ZrSn2S4Se2 [Cm], +1.6% uniaxial deformation along [010]
functional: PET-OMat-S+D3(BJ) (machine-learned potential)
atomic volume: 23.6 Å³/atom

In4SeS [Amm2]
functional: MACE-MPA-0 (machine-learned potential)
atomic volume: 27.5 Å³/atom

SrNi3O4 [Pm-3n]
functional: rigid-ion Morse (force field)
atomic volume: 12.4 Å³/atom

Cu4CdHgBr8 [Amm2]
functional: PET-OMat-S (machine-learned potential)
atomic volume: 28.6 Å³/atom

PbSi5Ge6 [P3m1], 0.5 GPa
functional: BEEF-vdW
atomic volume: 23.5 Å³/atom

V2SiGe [Fm-3m], 12 GPa
functional: optB88-vdW
atomic volume: 13.0 Å³/atom

Ti3Ga [I4/mmm]
functional: PET-OMAD-S (machine-learned potential)
atomic volume: 15.7 Å³/atom
experiment: Ti3Ga (P63/mmc): volume = 16.54 Å³/atom (diffraction)

KNaTl2Cl8 [I-4]
functional: r2SCAN
atomic volume: 28.6 Å³/atom

CoPtAgAl3 [I4/mmm]
functional: PET-OMat-S (machine-learned potential)
atomic volume: 14.5 Å³/atom

HfZrAg [P4/mmm]
functional: PBEsol
atomic volume: 20.2 Å³/atom

Al3BAs3Sb [Amm2]
functional: PBEsol
atomic volume: 21.8 Å³/atom

Ta5Rh [Cmmm]
functional: PET-OMAD-S (machine-learned potential)
atomic volume: 16.9 Å³/atom